Compound; Symmetry; System; experiment; Theory; Remark; Result
Pb2HgSe2Te; Cm; -; -; r2SCAN; -; lowest optical-branch frequency at the BZ center (negative for an imaginary mode) 29.87 cm⁻¹
ZrAl5C4; P3m1; -; -; PET-OMAD-S (machine-learned potential); -; volume per atom 12.5 Å^3/atom
FeCoGa; P6₃/mmc; -; -; EV93; -; total magnetic moment per atom 1.12 μB per atom
Ge₅S₂SeTe₂; I4mm; -; -; mTASK; doubtful; E_onset (α = 10 μm⁻¹) 1.021 eV
TiMnRh₂; Pmmm; -; -; PBEsol; -; "unit cell dimension a 3.462 Å; lattice parameter b 3.984 Å; c-axis lattice parameter 4.002 Å; crystallographic density D_x 9.285 g/cm3; average nearest-neighbor distance 2.639 Å"
Ba4SSe3; Cmmm; -; -; PBEsol; -; heat of formation -2.09 eV per atom
In₂Al₄N₅Sb; P3m1; -; -; PBEsol; -; density of states within about 0.4 eV of the Fermi energy 0.119 states/eV per atom
Fe₃Co₃Cu₄; P3m1; -; -; HSE06; -; calculated energy band gap 0.00 eV
VAu₂; Cmcm; under biaxial strain of +3.6% in the (010) plane, other dimensions fixed; -; vdW-DF2; -; calculated energy band gap 0.00 eV
CClN; P4/nmm; -; CClN (Pmmn): highest zone-centre phonon 2210 cm⁻¹ (polycrystal, 78 K, Raman); rVV10; without LO-TO splitting; top zone-centre optical mode 2182 cm⁻¹
Zr₄P; Pm-3m; -; -; WC; -; heat of formation -0.32 eV per atom
AuAlS₂; R3m; -; -; PET-MAD-S 1.6 (machine-learned potential); -; volume per atom 18.2 Å^3/atom